Q: What does vdW-DF-cx give for paraelectric LiNbO3 [R-3c]?
A: The theoretical smallest valence-to-conduction band gap at the same k-point is 2.522 eV.
Measurements on LiNbO3 (R3c) find a smallest direct gap of 4.12 eV (optical absorption).

Q: What does r2SCAN give for Th2CeO6 [Immm]?
A: The length of lattice vector a is 3.928 Å, the b-axis length is 5.549 Å, the unit cell dimension c is 11.76 Å, the crystallographic density Dx is 9.069 g/cm3, the mean nearest-neighbour distance is 2.385 Å and the shortest Ce nearest-neighbour distance is 2.375 Å.

Task: estimate the PBEsol result for ordered Cd₀.₅Mg₀.₅S₀.₇₅Te₀.₂₅ [Pmmm, No. 47] (external pressure of 8 GPa).
Answer: atomic volume 19.0 A^3/atom

Task: estimate the PBEsol result for AlScGaInS₆ [R3, No. 146].
Answer: atomic volume 19.4 A^3/atom

Q: What does LDA give for Ga₂YLaO₆ [P4/mmm, No. 123] (external pressure of 12 GPa)?
A: The electron effective mass m* is 0.53 mₑ.

Task: estimate the LDA result for NbTaCN [Pm, No. 6].
Answer: N(E) within ~0.2 eV of EF 0.592 states/eV per atom

Q: What does MACE-MPA-0+D3(BJ) (machine-learned potential) give for AlInO₃ [Cm, No. 8]?
A: The atomic volume is 11.5 A^3/atom.

Q: What does rev-vdW-DF2 give for InBN₂ [Pmmn, No. 59]?
A: The electron effective mass m* is 0.23 mₑ.

Task: estimate the SevenNet-0 (machine-learned potential) result for AlCuNiRu [P4mm, No. 99] (+2% strain applied along the [001] axis) (remark: doubtful: it relaxed to a cell whose proportions differ from the given one's by over 8%).
Answer: atomic volume 12.6 A^3/atom

Task: estimate the MACE-MPA-0 (machine-learned potential) result for rutile-type NiF₂ (+1.6% biaxial (001) strain at constant perpendicular cell length).
Answer: lowest zone-center optical phonon frequency (negative if imaginary) 76.89 cm-1

Q: What does PBE give for Ta2O5 [Pmmn]?
A: The theoretical bandgap is 2.30 eV.
Experimentally, Ta2O5 (phase not stated) has a band gap of 4.2 eV (300 K).

Q: What does PBEsol give for ordered Cd₀.₄Zn₀.₆O [R3m, No. 160]?
A: The crystallographic density Dx is 6.177 g/cm3, the mean nearest-neighbour distance is 2.021 Å, the length of lattice vector a is 3.330 Å, the unit cell dimension c is 42.07 Å and the average Cd-site bond length (4 nearest neighbors) is 2.165 Å.

Task: estimate the PBEsol result for VZrHf₂ [Imm2, No. 44].
Answer: N(E) within ~0.2 eV of EF 1.361 states/eV per atom, average Fermi velocity 2.244 10⁵ m/s, spin polarization near the Fermi level -34.20 % and highest spin moment of any atom 1.809 μB

Q: What does HSE06@PBE give for InHF₂ [P4/mmm, No. 123]?
A: The theoretical bandgap is 2.26 eV.

Q: What does LDA give for AlGaO₃ [R32, No. 155]?
A: The crystallographic density Dx is 5.387 g/cm3, the mean nearest-neighbour distance is 1.883 Å, the length of lattice vector a is 4.854 Å, the unit cell dimension c is 13.12 Å and the average Ga-site bond length (6 nearest neighbors) is 1.981 Å.

Task: estimate the MACE-MPA-0 (machine-learned potential) result for TiFe₂BaO₆ [P4/mmm, No. 123].
Answer: lowest zone-center optical phonon frequency (negative if imaginary) -280.1 cm-1